ordered Nb0.5Ta0.5Ga3 (C2/m) by PET-MAD-S 1.6 (machine-learned potential) -> lowest zone-center optical phonon frequency (negative if imaginary) 93.60 cm-1
anti-Ruddlesden–Popper Ca4As2O (I4/mmm), +1% uniaxial strain along [001] by DFT (PBE) -> computed bandgap 1.21 eV
ScMnNi4In2 (R-3m), -1.5% biaxial strain in the (0001) plane by DFT (PBE) -> unit-cell parameter a 4.301 angstrom, lattice constant c 21.63 angstrom, mass per unit volume 8.114 g cm⁻³, ⟨dNN⟩ 2.626 angstrom, shortest center-to-vertex distance in the Ni coordination polyhedron 2.615 angstrom, distance from Ni to its farthest first-shell neighbor 3.152 angstrom
Ca2BaS3 (P-3m1) by PBE0@PBE -> computed bandgap 3.69 eV
HgPb2SeTe2 (P-3m1) by PET-OMat-S (machine-learned potential) (remark: doubtful: the cell is unstable against strain in DFT) -> single-crystal elastic constant C11 46.64 GPa, single-crystal elastic constant C12 49.80 GPa, single-crystal elastic constant C13 35.07 GPa, single-crystal elastic constant C33 56.85 GPa, single-crystal elastic constant C44 -8.44 GPa
L12 TiCo3 (Pm-3m) by EAM (force field) -> volume per atom 12.6 A^3/atom; vs expt.: volume 11.80 Å³/atom (diffraction)
ordered W0.5Mo0.5O3 (P4mm) by DFT (PBE) (remark: without LO-TO splitting) -> highest optical phonon frequency at Γ 985 cm-1
lanthanum hexaboride (LaB6) (Pm-3m), P = 10 GPa by DFT (PBEsol) -> unit-cell parameter a 4.062 angstrom, mass per unit volume 5.049 g cm⁻³, ⟨dNN⟩ 1.812 angstrom, shortest center-to-vertex distance in the La coordination polyhedron 2.984 angstrom, distance from La to its farthest first-shell neighbor 2.984 angstrom, relative volume variation -4.922 %; vs expt.: LaB6 (CaB6 type (D21), Pm-3m) at ambient pressure: a = 4.16 Å; LaB6 (Pm-3m) at ambient pressure: density 4.76 g/cm³
trigonal Se (P3221) by revPBE+D3(BJ) -> volume per atom 23.2 A^3/atom; vs expt.: volume 27.26 Å³/atom (diffraction)
AgPd (P-6m2) by PET-OMat-S (machine-learned potential) -> formation enthalpy -0.06 eV atom⁻¹
AgCo2Li3O6 (C2/m) by DFT (PBEsol) -> volume per atom 9.2 A^3/atom
ZnCuO2 (P3m1), shear strain of +3.38% between the [1-100] and [0001] directions by r2SCAN+D4 -> density of electronic states g(E) within roughly 0.4 eV on either side of the Fermi level 0.683 states/eV per atom